* Ir-In compound IrIn (Pm-3m): DFT (PBE) volume 17.3 Å^3/atom
* 1T-HfS2, +2.25% shear strain between [1-100] and [11-20]: PBE+D3(BJ) calculated minimum vertical band gap 1.776 eV
* LaFe3B4O12 (C2): DFT (r2SCAN) calculated band gap on the k-point mesh, which may exceed the true gap (0 if below 0.1 eV) 1.65 eV
* tungsten chromium oxide WCrO4 (Cmmm): LAK largest single-site spin moment (m_max) 2.832 Bohr magnetons
* Fe2CoNi (P4/mmm), +1% biaxial strain in the (001) plane: DFT (PBEsol) magnetic moment 1.64 μ_B/atom
* rock-salt AlSb: r²SCAN+D3(BJ) density of states within about 0.2 eV of the Fermi energy 0.547 states/eV per atom, avg. Fermi velocity vF 8.667 10⁵ m/s
* rhodochrosite (MnCO3), -1% uniaxial strain along [11-20]: DFT (PBEsol) cell length a 4.746 Å, cell parameter along the c axis 15.46 Å, volumetric mass density 3.823 g cm⁻³, avg. NN distance rNN 1.465 Å, minimum first-shell coordination distance d_min of Mn 2.153 Å, longest Mn–neighbour distance in the first coordination sphere 2.169 Å [experimental value: unstrained MnCO3 (calcite type (rhodochrosite), R-3c): a = 4.777, c = 15.664 Å (299 K, X-ray diffraction); unstrained MnCO3 (rhombohedral, R-3c): density 3.7 g/cm³ (single crystal)]
* ordered Sn0.125Si0.375Ge0.5 (Amm2), -3% biaxial strain in the (001) plane, other dimensions held: CHGNet 0.3.0 (machine-learned potential) (remark: without LO-TO splitting) top zone-centre optical mode 322 cm⁻¹
* Hf2TiSiO8 (I-4m2), +2.4% shear strain between [110] and [001]: LAK CBM effective mass 1.81 m0
* NaLiNb2S6 (R3): DFT (PBE) volumetric mass density 3.231 g cm⁻³, avg. NN distance rNN 2.379 Å, cell length a 6.528 Å, cell parameter along the c axis 17.05 Å, mean first-shell distance at the S site 2.306 Å
* GeTiO4 (P312), +1% biaxial strain in the (0001) plane: WC calculated minimum vertical band gap 4.079 eV
* γ-Ge3N4: PET-OMAD-S (machine-learned potential) volume 9.9 Å^3/atom
* NiAs-type CrTe (P63/mmc), +2% biaxial strain in the (0001) plane: DFT (PBE) (remark: not the ground state) volume 22.7 Å^3/atom [experimental value: unstrained CrTe (P63/mmc): volume 21.31 Å³/atom (diffraction)]
* LaCoP3 (C2/m): DFT (PBEsol) calculated electronic band gap 0.00 eV
* BePbAs2 (R3m), -2.4% uniaxial strain along [11-20]: DFT (PBE) volume 23.8 Å^3/atom
* Au-Cu compound Au5Cu (R32): PET-OMAD-S (machine-learned potential) volume 16.2 Å^3/atom
* TaSbO5 (Cmmm): DFT (PBE) volume 19.0 Å^3/atom
* Zn4SSeTe2 (P-42m): Stillinger-Weber (force field) (remark: without LO-TO splitting) top zone-centre optical mode 407 cm⁻¹
* scandium aluminum oxide ScAlO3 (R3c): AM05 volume 9.8 Å^3/atom [experimental value: ScAlO3 (Pnma): volume 9.30 Å³/atom (293 K, diffraction)]
* LiSbS2 (P3m1): WC CBM effective mass 0.85 m0
* ordered Sn0.2Si0.8C (R3m): PW91 (remark: doubtful: it includes the strain energy of another functional's geometry) formation energy per atom 0.04 eV atom⁻¹
* 51R-SiC (R3m), +1.5% biaxial strain in the (0001) plane, other dimensions held: EDIP (force field) strain energy Es 8.165 meV/atom, average in-plane normal stress (+ tensile, − compressive) 8.251 GPa
* GeSb2Se4 (I-4m2): PET-OMAD-S (machine-learned potential) volume 25.3 Å^3/atom
* barium iron tin oxide BaFeSn2O6 (P4/mmm): MACE-MPA-0 (machine-learned potential) volume 13.8 Å^3/atom